Calculated properties

compound, symmetry, case, functional, mean atomic volume [Å^3/atom], measured
PdNa2H2, "I4/mmm, #139", -, r2SCAN, 14, -
LiSeH, "P4_1, #76", -, r2SCAN+rVV10, 18, -
Pd2Sb, Fm-3m, -, r2SCAN, 19, -
GaNaH4, "P31c, #159", -, r2SCAN+rVV10, 13, GaNaH4 (Cmcm): volume 13.32 Å³/atom (diffraction)
ZrHg3Te2Br6, "C2/m, #12", NM calculation, r2SCAN+rVV10, 32, -
SnPd6MgB, "F-43m, #216", -, r2SCAN, 15, -
NaPd3, R-3m, -, r2SCAN, 18, -
Sr2O4C, "Amm2, #38", -, LDA, 14, -
MoO3-II, -, -, r2SCAN, 13, MoO3 (Pnma): volume 12.69 Å³/atom (diffraction)
Be2GeO4, "P-1, #2", -, HSE06, 9, -
PdNa2P2O7, "P-1, #2", NM calculation, r2SCAN+rVV10, 14, PdNa2P2O7 (C2/c): volume 12.96 Å³/atom (diffraction)
AgRbF6, "R-3, #148", -, r2SCAN, 16, -
Co2HgO4, "Fd-3m, #227", -, r2SCAN+U, 11, -
ZnCa, "Cmcm, #63", -, r2SCAN+rVV10, 26, -
Ti6CO2, P-31m, -, r2SCAN, 12, -
MnMoN2, R3m, -, r2SCAN, 10, -
Al3ScC3, "P6_3/mmc, #194", -, r2SCAN+rVV10, 12, volume 11.68 Å³/atom (diffraction)
AuNaSb, "F-43m, #216", -, r2SCAN, 24, -
CuAs2, "Pa-3, #205", -, r2SCAN, 17, -
BeLiB, "P2_1/m, #11", -, r2SCAN, 11, -
GaGe2Te, "P-3m1, #164", -, r2SCAN+D4, 26, -
Pb3RhSr, "I4mm, #107", -, r2SCAN, 28, -
antiperovskite Ca3GeN, -, -, PBEsol, 22, volume 21.53 Å³/atom (diffraction)
Pb3MgLi2, "P-3m1, #164", -, r2SCAN, 24, -
Mg2NaAs2H, "P4mm, #99", -, PBE, 24, -
RhMoSi, "Pnma, #62", -, r2SCAN, 14, -
LaGe3, R-3m, -, r2SCAN, 22, -
Pa3LaO9, "P3m1, #156", -, r2SCAN, 14, -
Na5Li2P5O16, C2/c, -, r2SCAN+rVV10, 12, -
Mo3Se2S4, Cmcm, -, r2SCAN+rVV10, 19, -
InPd4RhSe, "P4/mmm, #123", -, PBEsol, 16, -
Hg3Pb, Pm-3m, -, r2SCAN, 26, -